TbGa2 (P6/mmm): calculated and measured properties

### Volume
| source | value | notes |
|---|---|---|
| PBEsol | 20.22 Å³/atom | calculated |
| PBE | 21.22 Å³/atom | calculated |
| r2SCAN | 20.84 Å³/atom | calculated |
| MACE-MPA-0 (machine-learned potential) | 21.25 Å³/atom | calculated |
| measured | 20.94 Å³/atom | diffraction |